Calculated properties

| Compound | Symmetry | System | observed | Theory | Remark | Result |
|---|---|---|---|---|---|---|
| Ba2ZrSnO6 | Fm-3m, no. 225 | neutral Li_i defect, periodic cell with 40 atoms | undoped BaZr0.5Sn0.5O3 (alloy, Pm-3m): band gap = 4.2 eV (UV-vis diffuse reflectance at room temperature) | HSE06 | - | theoretical widest band gap in the vicinity of the Fermi level 5.519 eV; theoretical occupied-unoccupied gap 0.000 eV |
| Y2GeCl2 | R-3m, no. 166 | ultrathin sheet, layer number N = 1 | - | r2SCAN | doubtful: it includes the strain energy of another functional's geometry | ΔE_f -1.92 eV atom⁻¹ |
| Mg2CdZnO4 | P-4m2, no. 115 | - | - | DD-PBE0 | - | theoretical widest band gap in the vicinity of the Fermi level 3.800 eV; theoretical occupied-unoccupied gap 3.800 eV |
| ordered Sn0.75Ge0.25O2 | Cm, no. 8 | neutral V_O defect (site 5 of 8), periodic cell with 36 atoms | - | SCAN+rVV10 | - | theoretical widest band gap in the vicinity of the Fermi level 1.824 eV; theoretical occupied-unoccupied gap 1.824 eV |
| GeBiTe3 | P-31m, no. 162 | ultrathin sheet, 4 ML | - | rVV10 | - | electron affinity χ 4.89 eV |
| LiAl3In2S4Se4 | P-4 | - | - | HSE06 | - | density 3.685 g cm⁻³; average nearest-neighbor distance ⟨d_NN⟩ 2.334 Å; unit-cell parameter a 5.497 Å; lattice parameter c 11.36 Å; mean bond length at the In site for 4-fold coordination 2.540 Å; mean bond length at the Al site for 4-fold coordination 2.355 Å |
| V4AlSe8(001) slab | F-43m, no. 216 | film 15.1 angstroms in thickness | - | PBEsol | - | work function φ 5.08 eV |
| α-titanium trichloride | - | - | - | r²SCAN+rVV10 | - | theoretical bandgap energy 0.28 eV |
| Pd4Ni5 | I4/mmm, no. 139 | neutral V_Ni defect (next to 8 Ni and 4 Pd), 27-atom cell, Ni-rich growth conditions | - | PET-OMat-S (machine-learned potential) | - | formation energy E_f 1.07 eV |
| TaWGe(10-10) slab | P-62m, no. 189 | film 6.1 angstroms in thickness | - | v2-sregTM | - | density of electronic states g(E) within roughly 0.2 eV on either side of the Fermi level 0.659 states/eV per atom |
| Ti2Mo2Ru(110) slab | I4/mmm, no. 139 | film 4.4 angstroms in thickness | - | HSE06 | - | work function φ 4.44 eV |
| NbMo2CrC2 | P3m1, no. 156 | Ti_Nb defect, 1/4 substitution | - | r2SCAN | doubtful: the average over energy may be far from the value at the Fermi level itself, and can even change the other way | density of electronic states g(E) within roughly 0.4 eV on either side of the Fermi level 0.544 states/eV per atom |